AgClO4·H2O (Pbca): calculated and measured properties

Volume. Measurements give 11.98 Å³/atom (diffraction). Calculations give 11.14 Å³/atom with r2SCAN+rVV10.